First-principles data

Compound; Symmetry; System; Functional; Remark; Result; experiment
rhombohedral ZnCuMgSr; No. 160; -; PBEsol; -; "orientation-averaged ρλ product 13.04 10⁻¹⁶ Ω m²; resistivity–mean free path product in the basal plane 11.80 10⁻¹⁶ Ω m²; ρ0λ along c 16.50 10⁻¹⁶ Ω m²; Poisson's ratio (Voigt–Reuss–Hill average) 0.307; polycrystalline longitudinal sound velocity 3.810 km s⁻¹; transverse elastic wave velocity in the polycrystal 2.011 km s⁻¹"; -
rhombohedral SnCd4Te5; No. 166; -; r2SCAN; -; cell volume per atom 28.8 Å³ per atom; -
orthorhombic PtRuW2; No. 47; -; r2SCAN+rVV10; -; computed VBM–CBM gap 0.00 eV; -
scheelite zirconium germanate; -; at 10 GPa; PET-OMAD-S (machine-learned potential); without LO-TO splitting; highest phonon wavenumber at q = 0 (without LO–TO splitting) 801 cm⁻¹; ZrGeO4 (I41/a) at ambient pressure: highest zone-centre phonon = 802 cm⁻¹ (powder, Raman spectroscopy)
tetragonal AlW2; No. 140; on the lattice of Nb2Al; r2SCAN; -; ρ0λ along c 10.12 10⁻¹⁶ Ω m²; -
HfTe; P-6m2; -; r2SCAN; -; "electronic density of states near the Fermi level (within about 0.2 eV) 0.116 states/eV per atom; G_Hill 61.73 GPa; polycrystalline Young's modulus (Hill) 155.8 GPa; C11 149.7 GPa; C12 69.21 GPa; C13 90.03 GPa"; -
cubic CoWTa2; No. 225; -; rSCAN; doubtful: it includes the strain energy of another functional's geometry; ΔHf -0.09 eV atom⁻¹; -
monoclinic In3AsS3; No. 8; +4.5% uniaxial strain along [001]; HSE06; -; computed VBM–CBM gap 0.85 eV; -
rhombohedral PbSi3Ge4; No. 160; -1.5% biaxial strain in the (0001) plane; PBEsol; without LO-TO splitting; highest phonon wavenumber at q = 0 (without LO–TO splitting) 387 cm⁻¹; -
MgCr2SnO6; R3; -; r2SCAN+rVV10; -; cell volume per atom 10.3 Å³ per atom; -
tetragonal Zn2CuMg; No. 123; -; r2SCAN; -; "resistivity–mean free path product in the basal plane 10.28 10⁻¹⁶ Ω m²; ρ0λ along c 9.824 10⁻¹⁶ Ω m²"; -
orthorhombic Al4Pt5AgLa2; No. 65; -; PBEsol; -; "G_Hill 73.40 GPa; polycrystalline Young's modulus (Hill) 188.8 GPa; highest Γ-point phonon frequency of the simulation cell 394.5 cm⁻¹; formation energy referenced to the P6/mmm phases of LaAg3Al2 and LaPt3Al2 11.01 meV per atom; Poisson's ratio (Voigt–Reuss–Hill average) 0.286; polycrystalline longitudinal sound velocity 4.676 km s⁻¹"; -